Ce3Ni2Sn7 (Cmmm): calculated and measured properties

Volume: calculated: r2SCAN meta-GGA 24.15 Å³/atom | experiment: 23.71 Å³/atom (diffraction)